formula  space group  functional  remark  result  lab value
intermetallic LaBe  P6₃/mmc  r2SCAN  -  magnetic moment per atom 0.00 μ_B/atom  -
Bi(CO₃)F  P6̄m2  a learned potential  -  energy difference E(lowest other structure found) − E(crystal) with both relaxed by an ML potential instead of DFT -52 meV/atom  -
Al₂SiCN₂  Imm2  r2SCAN  -  magnetic moment per atom 0.00 μ_B/atom  -
Li₂B₅N₅(BH₄)₂  P1  G₀W₀@r2SCAN, before the exciton  -  one-shot GW bandgap before subtracting the exciton binding energy 7.03 eV  -
LiYS₂ (lithium yttrium sulfide)  R3̄m  r2SCAN  -  E_form -2.12 eV/atom  -
GeAsS  C2/m  r2SCAN+D4  -  atomic volume 25.1 A^3/atom  -
B2 NiZn  -  r2SCAN  -  width of the hyperbolic energy window 0.00 eV; CIELAB chroma 14; CIELAB lightness 81; a* (+ red, − green) -3; b* 13; minimum plasma energy over polarizations 6.43 eV  -
SrHf₃S₆ (strontium hafnium sulfide)  C2/m  PBEsol  -  magnetic moment per atom 0.00 μ_B/atom  -
K2HgF2  I4/mmm  G₀W₀@r2SCAN  -  theoretical direct–fundamental quasiparticle gap difference (G₀W₀, electron–hole interaction neglected) 1.84 eV  -
NaNbTe₂ (sodium niobium telluride)  P6₃/mmc  r2SCAN  -  magnetic moment per atom 0.00 μ_B/atom  -
intermetallic Na₃SrPd  Cmcm  r2SCAN+rVV10  -  magnetic moment per atom 0.00 μ_B/atom  -
intermetallic K₂ZnPb  Cmcm  r2SCAN with spin-orbit coupling  -  E_inv (r2SCAN, negative for inverted bands) 0.76 eV  -
Zr₂BS MAX phase  -  PBEsol, quasi-harmonic to first order  -  orientationally averaged linear TEC α at T = 300 K (GGA-PBEsol) 6.8 ppm/K; PBEsol mean coefficient of linear thermal expansion (CLTE) between 300 and 1000 K 7.6 ppm/K; PBEsol Grüneisen parameter γ at 300 K 1.41  linear thermal expansion coefficient 7.64 10⁻⁶/K (polycrystal, 99.03% dense, 295 to 1473 K)
Li₂Ca₂(CO₃)₃  R3  r2SCAN  -  frequency of the highest optical mode at q = 0 neglecting LO–TO splitting 1446 cm⁻¹; position of the strongest IR band 1421 cm⁻¹; ratio of strongest-line to total infrared intensity (I_max/I_tot) 61 %; maximum IR mode intensity 6858 km/mol per formula unit; volume-normalised total infrared band strength 62.73 km/mol per Å³  -
Bi2SnTe4  R-3m  r2SCAN+rVV10  without LO-TO splitting  highest optical phonon frequency at Γ 143 cm⁻¹  highest zone-centre phonon 131 cm⁻¹ (single crystal, Raman at 514 nm)
Sr4Sb2O  I4mm  r2SCAN  -  magnetic moment per atom 0.00 μ_B/atom  -
silver indium ditelluride (AgInTe₂)  P4̄m2  HSE06  -  magnetic moment per atom 0.00 μ_B/atom  -
Be(SCN)₂  C2  LDA, of the electrons alone, at long wavelengths  -  refractive index (RI) 1.884; n_max − n_min 0.452  -
ordered Bi₂Te₂.₅S₀.₅  P6̄m2  HSE06+D3  -  magnetic moment per atom 0.00 μ_B/atom  -
B2 IrGa  -  r2SCAN  -  atomic volume 13.9 A^3/atom  volume 13.55 Å³/atom (diffraction)
PtGeS  P2₁3  r2SCAN+rVV10  -  crystallographic density D_x 9.79 g/cc; cohesive energy 5.09 eV/atom  -
YAl₂Si₂ (yttrium aluminum silicide)  P3̄m1  r2SCAN  -  crystallographic density D_x 3.31 g/cc; energy relative to competing phases -15 meV/atom; total DOS at the Fermi energy 0.31 per eV per atom  -
Y₃CSb  Pm3̄m  r2SCAN  -  width of the hyperbolic energy window 0.00 eV; CIELAB chroma 11; CIELAB lightness 62; a* (+ red, − green) 11; b* 2; minimum plasma energy over polarizations 4.49 eV  -
L12 LiAu₃  -  isotropic Eliashberg theory in PBEsol  -  T_c (isotropic Migdal–Eliashberg) 0.0 K  -